{"compound": "BiSeCl", "space_group": "Pnma", "method": "r2SCAN+rVV10", "V/N [Å3/atom]": 27}
{"compound": "LiBH3", "space_group": "C2/m", "method": "r2SCAN meta-GGA", "V/N [Å3/atom]": 7}
{"compound": "Hf3ScSi4", "space_group": "Pm", "method": "r2SCAN+rVV10", "V/N [Å3/atom]": 17}
{"compound": "LaIr3Ga2", "space_group": "P6/mmm", "method": "r2SCAN meta-GGA", "V/N [Å3/atom]": 18}
{"compound": "Nb3C2Se2", "space_group": "R-3m", "method": "optB86b-vdW", "V/N [Å3/atom]": 16}
{"compound": "NiSrGeH", "space_group": "P4/nmm", "method": "r2SCAN meta-GGA", "V/N [Å3/atom]": 18}
{"compound": "MoO2F2", "space_group": "Fmm2", "method": "r2SCAN+rVV10", "V/N [Å3/atom]": 13}
{"compound": "rutile GeO2", "space_group": "P42/mnm", "method": "PBE0", "V/N [Å3/atom]": 9, "lab value": "volume = 9.26 Å³/atom (diffraction)"}
{"compound": "W2LuTlO8", "space_group": "P-3m1", "method": "r2SCAN meta-GGA", "V/N [Å3/atom]": 19}
{"compound": "PdRhLiGe", "space_group": "Pnma", "method": "r2SCAN meta-GGA", "V/N [Å3/atom]": 13}
{"compound": "ZnCsPO4", "space_group": "Pna2_1", "method": "HSE06 hybrid DFT", "V/N [Å3/atom]": 17, "lab value": "volume = 16.83 Å³/atom (diffraction)"}
{"compound": "LaAsS", "space_group": "Pnma", "method": "r2SCAN+rVV10", "V/N [Å3/atom]": 24}
{"compound": "CaSiF6", "space_group": "R3", "method": "r2SCAN meta-GGA", "V/N [Å3/atom]": 13}
{"compound": "Na2TiO3", "space_group": "C2/c", "method": "r2SCAN meta-GGA", "V/N [Å3/atom]": 13}
{"compound": "Ba(BF4)2", "space_group": "I4/m", "method": "r2SCAN+rVV10", "V/N [Å3/atom]": 17, "lab value": "Ba(BF4)2 (C2/m): volume = 12.61 Å³/atom (200 K, diffraction)"}
{"compound": "AlLiSe2", "space_group": "I-42d", "method": "r2SCAN meta-GGA", "V/N [Å3/atom]": 23}